Simulation summary

Measurements on Ca3WO6 (P21/c) find a band gap of 3.6 eV (powder, diffuse reflectance).
Q: What does hybrid DFT (HSE06) give for Ca3WO6 (P21/c)?
A: The calculated direct gap Eg^dir is 4.91 eV and the calculated band gap with SOC is 4.66 eV.